{"compound": "Na2Ti6O13", "space_group": "C2/m", "method": "DFT-PBEsol", "ΔEf [eV atom⁻¹]": -3.0, "experiment": "formation enthalpy -6320 kJ/mol, or -3.12 eV/atom (powder, 298.15 K, hydrofluoric acid solution calorimetry)"}
{"compound": "pyrochlore Sn2Ta2O7", "method": "BLYP", "ΔEf [eV atom⁻¹]": -2.3}
{"compound": "chalcopyrite CuInTe2", "method": "HSEsol", "ΔEf [eV atom⁻¹]": -0.4, "experiment": "formation enthalpy -107.1 kJ/mol"}
{"compound": "GaCl3", "space_group": "C2/m", "method": "PBE+D3", "ΔEf [eV atom⁻¹]": -1.2, "experiment": "formation enthalpy -525 kJ/mol (298 K, thermochemical tables)"}
{"compound": "La2Zr2O7 pyrochlore", "method": "LAK", "ΔEf [eV atom⁻¹]": -3.8, "experiment": "formation enthalpy -4102 kJ/mol, or -3.865 eV/atom (powder, 298 K, high-temperature oxide melt drop solution calorimetry)"}
{"compound": "cubic SiP2", "method": "r2SCAN+rVV10", "ΔEf [eV atom⁻¹]": -0.2}
{"compound": "C15 HoIr2", "method": "revPBE+D3", "ΔEf [eV atom⁻¹]": -0.8}
{"compound": "hexagonal MnPtGa", "space_group": "P63/mmc", "method": "PET-OMATPES (a learned potential that was trained on r2SCAN), at its own relaxed structure and not DFT's", "ΔEf [eV atom⁻¹]": -0.7}
{"compound": "TlAsSe2", "space_group": "P21/c", "method": "r2SCAN, corrected for spin-orbit coupling", "ΔEf [eV atom⁻¹]": -0.3}
{"compound": "spinel Fe2GeO4", "method": "revPBE", "ΔEf [eV atom⁻¹]": -1.1}
{"compound": "B10 Ba2 O17", "space_group": "P-1", "method": "revPBE+D3", "ΔEf [eV atom⁻¹]": -2.5}
{"compound": "Na2 O3 Si1", "space_group": "Cmc21", "method": "optB86b-vdW", "ΔEf [eV atom⁻¹]": -2.5, "experiment": "formation enthalpy -372.06 kcal/mol (298 K, crystalline, from the elements)"}
{"compound": "Heusler Co2TiSn", "space_group": "Fm-3m", "method": "HSE06+D3", "ΔEf [eV atom⁻¹]": -0.5, "experiment": "formation enthalpy -154 kJ/mol (powder, 298 K, high-temperature direct synthesis calorimetry)"}
{"compound": "cesium copper iodide Cs3Cu2I5", "space_group": "Pnma", "method": "revTPSS", "remark": "it relaxed far from the starting structure", "ΔEf [eV atom⁻¹]": -1.0}
{"compound": "CrSi", "space_group": "P213", "method": "r2SCANh", "ΔEf [eV atom⁻¹]": -0.1, "experiment": "formation enthalpy -12.7 kcal/mol (298 K)"}
{"compound": "barium mercury sulfide Ba2HgS5", "space_group": "Pnma", "method": "MS2", "ΔEf [eV atom⁻¹]": -1.3}
{"compound": "Nb2C", "space_group": "Pnma", "method": "DFT-PBE", "ΔEf [eV atom⁻¹]": -0.5, "experiment": "Nb2C (α, orthorhombic): formation enthalpy -191.5 kJ/mol"}
{"compound": "cotunnite-type BaBr2", "method": "HSE06+D3", "ΔEf [eV atom⁻¹]": -2.5, "experiment": "formation enthalpy -753.1 kJ/mol, or -2.6019 eV/atom (298 K)"}
{"compound": "L12 ScAl3", "space_group": "Pm-3m", "method": "BEEF-vdW, with its ensemble's spread", "ΔEf [eV atom⁻¹]": -0.5, "experiment": "formation enthalpy -174 kJ/mol (L12 ordered cubic, 300 K)"}
{"compound": "Cd2SnO4", "space_group": "Pbam", "method": "DFT-PBEsol", "ΔEf [eV atom⁻¹]": -1.4}
{"compound": "Ti2CS MAX phase", "method": "rVV10", "ΔEf [eV atom⁻¹]": -1.2}
{"compound": "beta-NaFeO2-type LiGaSe2", "method": "r2SCANh", "ΔEf [eV atom⁻¹]": -1.1}
{"compound": "Ag2 Rb1 S4 Sb1", "space_group": "P3221", "method": "optB86b-vdW", "ΔEf [eV atom⁻¹]": -0.4}
{"compound": "BaH2", "space_group": "Pnma", "method": "DFT-PBEsol", "ΔEf [eV atom⁻¹]": -0.6, "experiment": "formation enthalpy -40.8 kcal/mol (298 K)"}
{"compound": "gamma-Bi2WO6", "method": "HSEsol", "ΔEf [eV atom⁻¹]": -1.7, "experiment": "formation enthalpy -1441 kJ/mol (oxide-melt solution calorimetry)"}
{"compound": "orthorhombic LuFeO3", "method": "revPBE", "ΔEf [eV atom⁻¹]": -2.2}
{"compound": "Ba1 N6", "space_group": "P21/m", "method": "DFT-PBEsol", "ΔEf [eV atom⁻¹]": -0.3, "experiment": "formation enthalpy -22.3 kJ/mol (298.15 K)"}
{"compound": "trippkeite CuAs2O4", "method": "r2SCAN+D4", "ΔEf [eV atom⁻¹]": -1.1}
{"compound": "BaSn5 intermetallic", "space_group": "P6/mmm", "method": "DFT-PBE", "ΔEf [eV atom⁻¹]": -0.3}
{"compound": "C6 Cr1 O6", "space_group": "Pnma", "method": "rev-vdW-DF2", "ΔEf [eV atom⁻¹]": -0.8}
{"compound": "marcasite-type OsP2", "space_group": "Pnnm", "method": "revPBE+D3", "ΔEf [eV atom⁻¹]": -0.6, "experiment": "formation enthalpy -31.5 kcal/mol (298 K)"}
{"compound": "thallium tantalum sulfide Tl4Ta2S11", "space_group": "P-1", "method": "revTPSS", "ΔEf [eV atom⁻¹]": -0.6}